Calculated properties

K3TeF in Pm-3m, no. 221, biaxially strained by -2.4% in the (001) plane; PET-OMat-S (machine-learned potential); energy relative to the unstrained cell 5.354 meV/atom; mean in-plane stress, positive in tension -1.243 GPa
germanium selenide (GeSe), nanosheet; MS2; electron affinity 3.3 eV
LiGd2Si3 in P6/mmm, no. 191; PBE+U; energy of formation -0.6 eV/atom
CdZnS2 in R3m, no. 160, -2.4% [0001] uniaxial strain; PET-OMat-S (machine-learned potential); energy relative to the unstrained cell 3.846 meV/atom; uniaxial stress, positive in tension -2.170 GPa
ScAlTe2H2 in Pmm2, no. 25, under an applied pressure of 8 GPa; PET-OMat-S (machine-learned potential) (remark: doubtful: it relaxed to a cell whose proportions differ from the given one's by over 8%); volume 15 Å³/atom
rocksalt zinc sulfide in Fm-3m, no. 225; PBE; density 4.867 g/cm³; mean distance to the nearest neighbour 2.552 Å; lattice constant a 5.104 Å; shortest distance from Zn to another atom 2.552 Å; vs experiment: ZnS (α, P63mc): density = 4.087 g/cm³
LaH2F in P6/mmm, no. 191, -1% [11-20] uniaxial strain; r2SCAN; static permittivity 13
D022 Pd3Ta in I4/mmm, no. 139; PBEsol; volume 15 Å³/atom; vs experiment: volume = 15.01 Å³/atom (diffraction)
Ga3Ge2 in R-3m, no. 166; rVV10; density of states within about 0.2 eV of the Fermi level 0.447 states/eV per atom
GaAlAsSb in P3m1, no. 156, biaxially strained by -1.6% in the (0001) plane; PBE (remark: without LO-TO splitting); top optical phonon 325 cm-1
BVO4 in I-4, no. 82, +1.6% [110] uniaxial strain, lateral dimensions fixed; PBEsol (remark: without LO-TO splitting); top optical phonon 1087 cm-1
SnCdO2 in P4mm, no. 99, under an applied pressure of 1.5 GPa; PBE+D3(BJ); lattice constant a 3.944 Å; lattice constant c 4.177 Å; density 6.724 g/cm³; mean distance to the nearest neighbour 2.212 Å; shortest distance from O to its first shell of neighbours 2.201 Å; longest distance from O to its first shell of neighbours 2.244 Å
SrZrAl8 in C2/m; r2SCAN; density of states within about 0.2 eV of the Fermi level 0.401 states/eV per atom
L10 AuCu in P4/mmm, no. 123, under an applied pressure of 6 GPa; PBE; density of states within about 0.2 eV of the Fermi level 0.306 states/eV per atom; mean Fermi velocity 10.96 10⁵ m/s; Drude plasma energy (mean over directions) 8.326 eV; Drude plasma energy (in the basal plane) 8.332 eV; Drude plasma energy (along c) 8.312 eV; resistivity times mean free path, ρλ (mean over directions) 8.218 10⁻¹⁶ Ω m²
InGaP2 in P3m1, no. 156, +2% [0001] uniaxial strain; r2SCAN; volume 23 Å³/atom
Pb7S4Se3 in R3m, no. 160; r2SCAN (remark: doubtful: it includes the strain energy of another functional's geometry); energy relative to the R-3m order with 29% unlike pairs 0.032 meV/atom
ScInAlN3 in I4mm, no. 107, -1% [110] uniaxial strain; PBEsol; energy relative to the unstrained cell 0.958 meV/atom; uniaxial stress, positive in tension -2.771 GPa
anti-CdI2-type silver oxide, biaxially strained by +1.5% in the (0001) plane; LDA (remark: without LO-TO splitting); top optical phonon 344 cm-1; vs experiment: unstrained Ag2O (Pn-3m): highest zone-centre phonon = 540 cm⁻¹ (powder, 300 K, far-infrared absorption)
L12 NbCo3 in Pm-3m; PBEsol; computed band gap 0.0 eV
RuNiCuAl in P4mm, no. 99, -1% [001] uniaxial strain; PBEsol; lattice constant a 2.927 Å; lattice constant c 5.610 Å; density 8.646 g/cm³; mean distance to the nearest neighbour 2.473 Å; shortest distance from Ru to its first shell of neighbours 2.540 Å; longest distance from Ru to its first shell of neighbours 2.927 Å
NbMoN2 in P-3m1, +1% uniaxial strain along [0001]; r2SCAN; density of states within about 0.2 eV of the Fermi level 0.394 states/eV per atom
AgAuCuSn in P3m1, no. 156; PBEsol (remark: doubtful); mean Fermi velocity 9.539 10⁵ m/s
Ba2PbSnO6 in P4/mmm, no. 123; PBE; energy of formation -1.9 eV/atom
L12 Pt3Mn in Pm-3m, spins ferromagnetic; PBE; volume 15 Å³/atom; vs experiment: Pt3Mn (Pm-3m): volume = 14.83 Å³/atom (diffraction)